Computed values

HSE06 predicts that Sr2TiZrO6 [P4/mmm] has a calculated energy gap of 3.84 eV.

r2SCAN+rVV10 gives ε-InSe a calculated energy gap of 0.80 eV. When InSe (P-6m2) is measured, the band gap is 1.31 eV (4 K, near-band-edge photoluminescence peak).

GW (G₀W₀@PBE) gives matlockite-type SrFBr [P4/nmm] (-3% uniaxial strain along [110]) a calculated energy gap of 7.44 eV.

HSE06@PBE predicts that Pb2SbNbO6 [Amm2] has a calculated energy gap of 0.85 eV.

r2SCAN0 gives B₂NP [No. 160] a calculated energy gap of 1.99 eV.

HSE06 predicts that TiSn₂SiO₈ [No. 119] has a calculated energy gap of 3.97 eV.

RPBE predicts that RbF [Pm-3m] has a calculated energy gap of 5.65 eV. Experimentally, RbF (rock salt, Fm-3m) has a band gap of 10.3 eV (mostly low-temperature values).

rSCAN predicts that Ge3Sn [P-4m2] has a calculated energy gap of 0.00 eV.